DFT results

- Ge₂N₂O in Cmc2₁, no. 36, (010) facet, 5.8 Å film: RPBE CBM depth below vacuum 4.7 eV
- Sn₃Ge₅S₄Se₄ in Pm, no. 6, 2D slab, 2 layers: r2SCAN+rVV10 (remark: doubtful) CBM depth below vacuum 4.4 eV
- SnSb2Te4 in R-3m, sheet, 2 layers: DFT-HSE06 CBM depth below vacuum 4.3 eV
- ordered AlP₀.₅As₀.₅ in Pmn2₁, no. 31, (110) facet, 13.6 Å film: HSE06@PBE CBM depth below vacuum 3.6 eV
- hexagonal diamond Si in P63/mmc, (10-10) surface, 10.0 Å film, hydrogen-capped: DFT-PBEsol CBM depth below vacuum 3.8 eV
- Janus SnSSe, 2D slab, 1 layer: DFT (LDA) (remark: doubtful) CBM depth below vacuum 5.7 eV
- O3-KCrS₂, (11-20) facet, 5.4 Å film: DFT-r2SCAN (remark: doubtful: the run may have ended in a false, metastable or unconverged electronic or spin state) CBM depth below vacuum 3.2 eV
- zinc-blende CdS, (110) facet, 12.4 Å film: DFT-PBEsol CBM depth below vacuum 4.5 eV [experimental value: CdS (P63mc): electron affinity 4.8 eV (single crystal, photoemission)]
- cubic diamond (C), (111) facet, 6.2 Å film, hydrogen-capped: MS2 CBM depth below vacuum 0.7 eV
- InS, 2D slab: DFT-PBEsol CBM depth below vacuum 4.5 eV
- pyrite-type MgF₂, (001) facet, 7.5 Å film: PBE0@PBE CBM depth below vacuum 2.0 eV
- beta-Ge₃N₄, (0001) facet, 6.2 Å film: PBE+D3 CBM depth below vacuum 5.0 eV